Computed values

monoclinic ordered Sn₀.₁Si₀.₉ [Cm] by r2SCANh (remark: doubtful: the k-points may have missed a band edge, or a crossing of bands) -> calculated largest E_g near the Fermi energy 0.818 eV, calculated electronic gap between occupied and empty levels 0.818 eV
cubic B3 Ba4 N6 Na1 [Im-3m], P atom occupying a N lattice site, 1 in 12 by evGW0@PBEsol -> calculated largest E_g near the Fermi energy 3.168 eV, calculated electronic gap between occupied and empty levels 3.168 eV
monoclinic As5 Ga7 Sb2 [Cm] by HSE06 -> calculated largest E_g near the Fermi energy 0.309 eV, calculated electronic gap between occupied and empty levels 0.309 eV
wurtzite GaP [P63mc], Fe substituting for Ga, 1 in 18 by HLE16 -> calculated largest E_g near the Fermi energy 0.838 eV, calculated electronic gap between occupied and empty levels 0.382 eV; vs measured: GaP (wurtzite, P63mc): band gap 2.13 eV (nanostructure, 4 K)
triclinic Ge6 S1 Te5 [P1], As atom occupying a Te lattice site (site 4 of 5), 1 in 10 by HSE06 -> calculated largest E_g near the Fermi energy 0.274 eV, calculated electronic gap between occupied and empty levels 0.000 eV
ScAl2N3 [P3m1] by r2SCAN -> calculated largest E_g near the Fermi energy 3.282 eV, calculated electronic gap between occupied and empty levels 3.282 eV
monoclinic As1 Ga5 In1 Sb5 [P2] by B1WC -> calculated largest E_g near the Fermi energy 0.479 eV, calculated electronic gap between occupied and empty levels 0.479 eV
zinc orthosilicate phase II by HSE06 -> calculated largest E_g near the Fermi energy 4.728 eV, calculated electronic gap between occupied and empty levels 4.728 eV; vs measured: Zn2SiO4 (willemite, R-3): band gap 5.4 eV
GaAl2As2Sb [P1] by r2SCAN -> calculated largest E_g near the Fermi energy 0.489 eV, calculated electronic gap between occupied and empty levels 0.489 eV
Ba2LaTaO6 [R-3], Pb substituting for La, 1 in 4 by HSE06 -> calculated largest E_g near the Fermi energy 2.352 eV, calculated electronic gap between occupied and empty levels 0.000 eV
wurtzite-derived Mg₂PN₃, Cd atom occupying a P lattice site, 12.5% Cd by r2SCAN -> calculated largest E_g near the Fermi energy 3.042 eV, calculated electronic gap between occupied and empty levels 0.000 eV; vs measured: undoped Mg2PN3 (Cmc21): band gap 5.0 eV (powder, diffuse reflectance)
triclinic Al2 Se3 Te1 Zn1 [P1], Cu atom occupying a Zn lattice site, 1 in 5 by HSE06 -> calculated largest E_g near the Fermi energy 2.041 eV, calculated electronic gap between occupied and empty levels 0.653 eV, total spin moment per cell 1 μB, max. atomic spin moment m_s 0.276 μB
rhombohedral trithorium tetranitride [R-3m], neutral vacant Th site (6-fold site), 28-atom cell by DD-PBE0 (remark: doubtful: the moment doesn't fit the electron count, so bands are partly filled on this k-mesh) -> calculated largest E_g near the Fermi energy 1.706 eV, calculated electronic gap between occupied and empty levels 0.000 eV, total spin moment per cell 1.251 μB, max. atomic spin moment m_s 0.079 μB; vs measured: undoped Th3N4 (R-3m): band gap 1.7 eV
orthorhombic silver aluminium oxide [Pna2₁] by DD-r2SCANH -> calculated largest E_g near the Fermi energy 3.537 eV, calculated electronic gap between occupied and empty levels 3.537 eV; vs measured: optical gap 2.8 eV (give or take 0.1, at an unstated temperature, by diffuse reflectance, on a powder)
orthorhombic Cd6 S1 Se2 Te3 [Pmm2] by r2SCAN+D3(BJ) -> calculated largest E_g near the Fermi energy 0.917 eV, calculated electronic gap between occupied and empty levels 0.917 eV
orthorhombic ordered Hg₀.₇₅Zn₀.₂₅S₀.₅Se₀.₅ [Pmm2], neutral vacant Se site, 32-atom cell by HSE06 -> calculated largest E_g near the Fermi energy 1.401 eV, calculated electronic gap between occupied and empty levels 1.401 eV
cubic Al1 Hf1 Li1 Pt1 [F-43m] by B3PW91 -> calculated largest E_g near the Fermi energy 2.244 eV, calculated electronic gap between occupied and empty levels 2.244 eV
orthorhombic BeSiN2 [Pna21], Pt substituting for Si, 1 in 8 by HSE06 -> calculated largest E_g near the Fermi energy 2.929 eV, calculated electronic gap between occupied and empty levels 1.596 eV
trigonal Br1 Rh1 Te1 [P3m1], Mn atom occupying a Rh lattice site, 1 in 9 by HSE06 (remark: doubtful) -> calculated largest E_g near the Fermi energy 0.428 eV
monoclinic Ba2 O4 V1 [P2₁/c], Cl atom occupying an O lattice site (site 3 of 4), 1 in 16 by B3PW91 (remark: doubtful) -> calculated largest E_g near the Fermi energy 2.657 eV
cubic O6 Ra2 Ta1 Tl1 [Fm-3m], Sn atom occupying a Tl lattice site, 1 in 4 by PBEsol -> calculated largest E_g near the Fermi energy 2.146 eV, calculated electronic gap between occupied and empty levels 0.000 eV
hexagonal C1 F1 K1 Mn1 O3 [P-6c2], Cr atom occupying a Mn lattice site, 1 in 6 by HSE06 (remark: not the ground state) -> calculated largest E_g near the Fermi energy 3.895 eV, calculated electronic gap between occupied and empty levels 3.895 eV, total spin moment per cell 29 μB, max. atomic spin moment m_s 4.413 μB
wolframite-type ScTaO4 [P2/c], In substituting for Ta, 1 in 8 by HSE06 -> calculated largest E_g near the Fermi energy 3.573 eV, calculated electronic gap between occupied and empty levels 1.990 eV, total spin moment per cell 2 μB, max. atomic spin moment m_s 0.827 μB
trigonal As1 Ba1 H1 Mg1 [P3m1], Ge atom occupying an As lattice site, 1 in 9 by PBEsol -> calculated largest E_g near the Fermi energy 0.796 eV, calculated electronic gap between occupied and empty levels 0.151 eV
rhombohedral Ba1 I1 Sb1 Sr1 [R3m], Ge atom occupying a Sb lattice site, 1 in 7 by HSE06 -> calculated largest E_g near the Fermi energy 0.851 eV, calculated electronic gap between occupied and empty levels 0.851 eV, total spin moment per cell 1 μB, max. atomic spin moment m_s 0.269 μB
wurtz-stannite MgCu₂SiS₄, Se atom occupying a Si lattice site, 1 in 4 by HSE06 -> calculated largest E_g near the Fermi energy 1.587 eV, calculated electronic gap between occupied and empty levels 1.587 eV; vs measured: undoped MgCu2SiS4 (Pmn21): band gap 3.2 eV (powder, UV/Vis/NIR diffuse reflectance)
tetragonal ordered In₀.₁₂₅Ga₀.₅Al₀.₃₇₅P [P-42m] by HSE06 -> calculated largest E_g near the Fermi energy 2.279 eV, calculated electronic gap between occupied and empty levels 2.279 eV
rhombohedral magnesium hafnate [R-3], neutral Xe interstitial defect, 70-atom cell by PBEsol (remark: doubtful: the cell isn't fully relaxed) -> calculated largest E_g near the Fermi energy 3.671 eV, calculated electronic gap between occupied and empty levels 3.671 eV
rhombohedral Ge1 La2 Mg1 O6 [R-3], Cr atom occupying a Ge lattice site, 1 in 4 by HSE06 (remark: doubtful) -> calculated largest E_g near the Fermi energy 2.717 eV
SrCu2O2 [I41/amd], Cd substituting for Cu, 12.5% Cd by HSE06 (remark: doubtful: the cells may differ in a second way, such as a distortion that only some of them made, so their differences needn't come from the stated change) -> calculated largest E_g near the Fermi energy 1.670 eV; vs measured: undoped SrCu2O2 (I41/amd): band gap 3.3 eV (298 K)
LaCrP2O8 [P-3], Ge substituting for P, 1 in 6 by DD-RSH-CAM -> calculated largest E_g near the Fermi energy 5.704 eV, calculated electronic gap between occupied and empty levels 2.279 eV, total spin moment per cell 8 μB, max. atomic spin moment m_s 2.595 μB
ZrGeO4 [C2/c], Ag substituting for Zr, 1 in 4 by revM11 (remark: doubtful) -> calculated largest E_g near the Fermi energy 5.778 eV